Compound; Space group; Method; Cell volume per atom [Å³/atom]; expt.
monoclinic HfZr2TiO8; No. 8; r²SCAN; 13.5; -
4H-germanium; No. 194; r²SCAN; 22.8; Ge (Fd-3m): volume 22.63 Å³/atom (diffraction)
rhombohedral Ge4Si3C3; No. 160; PBEsol; 15.8; -
trigonal Zn2SSe; No. 156; LAK; 22.0; -